{"compound": "CdZn2Te3", "space_group": "P3m1", "system": "-2% uniaxial strain along [1-100]", "method": "bond-order (force field)", "volume per atom [Å³ per atom]": 29}
{"compound": "ordered Si0.5Ge0.5", "space_group": "Pm, No. 6", "method": "PBE", "volume per atom [Å³ per atom]": 22}
{"compound": "WCu2S4", "space_group": "P-42m, No. 111", "system": "-1.5% equibiaxial strain in (001)", "method": "rev-vdW-DF2", "volume per atom [Å³ per atom]": 21}
{"compound": "Al2Ga3InP6", "space_group": "Pm, No. 6", "system": "+0.5% [010] uniaxial strain", "method": "SevenNet-l3i5 (machine-learned potential)", "volume per atom [Å³ per atom]": 22}
{"compound": "Co11Eu3C4", "space_group": "P6/mmm, No. 191", "method": "PBE+U", "volume per atom [Å³ per atom]": 12}
{"compound": "AlGa5As6", "space_group": "Cm, No. 8", "system": "+0.5% equibiaxial strain in (001)", "method": "GFN1-xTB (tight binding)", "volume per atom [Å³ per atom]": 24}
{"compound": "HfGe", "space_group": "F-43m, No. 216", "method": "rev-vdW-DF2", "volume per atom [Å³ per atom]": 28}
{"compound": "Bi5AsSe3Te3", "space_group": "P3m1", "method": "PBE+D3(BJ)", "volume per atom [Å³ per atom]": 30}
{"compound": "AlGaInSb3", "space_group": "P3m1, No. 156", "system": "+1% [1-100] uniaxial strain", "method": "PET-MAD-S 1.6+D3(BJ) (machine-learned potential)", "volume per atom [Å³ per atom]": 31}
{"compound": "AlScO3 perovskite", "space_group": "Pnma, No. 62", "system": "+3% [001] uniaxial strain", "method": "PBEsol", "volume per atom [Å³ per atom]": 9, "observed": "unstrained AlScO3 (Pnma): volume = 9.30 Å³/atom (283 K, diffraction)"}
{"compound": "NiRhCo2P2", "space_group": "P-62m, No. 189", "system": "at 5 GPa", "method": "CHGNet 0.3.0 (machine-learned potential)", "volume per atom [Å³ per atom]": 11}
{"compound": "HfZrNiAl", "space_group": "F-43m", "method": "PBEsol", "volume per atom [Å³ per atom]": 17}
{"compound": "SnSi2C3", "space_group": "Imm2, No. 44", "method": "PET-MAD-S 1.6 (machine-learned potential)", "volume per atom [Å³ per atom]": 12}
{"compound": "MnMgO3", "space_group": "I4/mcm, No. 140", "method": "PET-OMat-S (machine-learned potential)", "volume per atom [Å³ per atom]": 10}
{"compound": "Sn2ZnMnO6", "space_group": "R3, No. 146", "method": "PET-OMat-S (machine-learned potential)", "volume per atom [Å³ per atom]": 12}
{"compound": "CoK3F6", "space_group": "Fm-3m, No. 225", "system": "+1.5% equibiaxial strain in (001)", "method": "PBEsol", "volume per atom [Å³ per atom]": 17}
{"compound": "GeBiGaSe4", "space_group": "I-4m2, No. 119", "method": "r²SCAN", "volume per atom [Å³ per atom]": 25}
{"compound": "rutile NiF2", "space_group": "P42/mnm, No. 136", "system": "-0.8% equibiaxial strain in (001)", "method": "MACE-MPA-0 (machine-learned potential)", "volume per atom [Å³ per atom]": 11, "observed": "unstrained NiF2 (P42/mnm): volume = 11.11 Å³/atom (diffraction)"}
{"compound": "SiO2", "space_group": "P6222", "system": "-2% biaxial strain in the (0001) plane", "method": "PET-MAD-S 1.6 (machine-learned potential)", "volume per atom [Å³ per atom]": 13, "observed": "unstrained SiO2 (P6222): volume = 13.23 Å³/atom (diffraction)"}
{"compound": "eta-Fe6W6C", "method": "PBE", "volume per atom [Å³ per atom]": 12, "observed": "volume = 12.56 Å³/atom (diffraction)"}
{"compound": "Ga2SbBi", "space_group": "R3m, No. 160", "method": "MACE-MPA-0 (machine-learned potential)", "volume per atom [Å³ per atom]": 31}
{"compound": "hexagonal VB2", "method": "PBE", "volume per atom [Å³ per atom]": 8, "observed": "volume = 7.82 Å³/atom (diffraction)"}
{"compound": "WTeMoO9", "space_group": "Amm2, No. 38", "method": "PBE", "volume per atom [Å³ per atom]": 14}
{"compound": "Ge2SbGaTe5", "space_group": "P3m1", "system": "+1.5% biaxial strain in the (0001) plane", "method": "rev-vdW-DF2", "volume per atom [Å³ per atom]": 29}